Simulation summary

1. Si7C6Ge (space group R3m, No. 160): r2SCAN+rVV10 average volume per atom 12.1 Å³ per atom
2. Cu2CdSiSe2Te2 (space group Fmm2, No. 42): PET-OMAD-S (machine-learned potential) average volume per atom 24.6 Å³ per atom
3. PdNi2 (space group P-3m1, No. 164): EAM (force field) average volume per atom 12.5 Å³ per atom
4. Ni3Ag (space group Pmm2, No. 25): WC average volume per atom 12.2 Å³ per atom
5. C6H6IP (space group P21/m, No. 11), under 2 GPa: rVV10 average volume per atom 11.4 Å³ per atom
6. Ir2Pt3 (space group R-3m, No. 166): TM average volume per atom 14.7 Å³ per atom
7. CdHg3MgSe5 (space group C222, No. 21): MACE-MPA-0 (machine-learned potential) average volume per atom 30.1 Å³ per atom
8. K2NiF4-type Sr2SnO4 (space group I4/mmm, No. 139), under 6 GPa: HSE06 average volume per atom 14.2 Å³ per atom
9. Cu6Ge (space group R-3m, No. 166), under 4 GPa: GFN1-xTB (tight binding) average volume per atom 13.8 Å³ per atom
10. Ba3SeO6 (space group R-3, No. 148): HSE06 average volume per atom 15.7 Å³ per atom
11. GaS (space group I4/mmm, No. 139): HSE06 average volume per atom 17.9 Å³ per atom; vs lab value: GaS (P63/mmc): volume = 21.57 Å³/atom (diffraction)
12. In2GaBNP3 (space group P1), -2% biaxial strain in the (010) plane: SevenNet-0+D3(BJ) (machine-learned potential) average volume per atom 17.2 Å³ per atom
13. C6H4F4Br2N2 (space group P-1, No. 2): r2SCAN+D3(BJ) average volume per atom 13.3 Å³ per atom
14. Na2H4InO4I (space group P4/nmm, No. 129): HSE06 average volume per atom 14.8 Å³ per atom
15. C16H16N2Se4 (space group P-1, No. 2): rVV10 average volume per atom 11.1 Å³ per atom
16. Al7P6Sb (space group Cm), -0.75% uniaxial strain along [010]: GFN1-xTB (tight binding) average volume per atom 21.7 Å³ per atom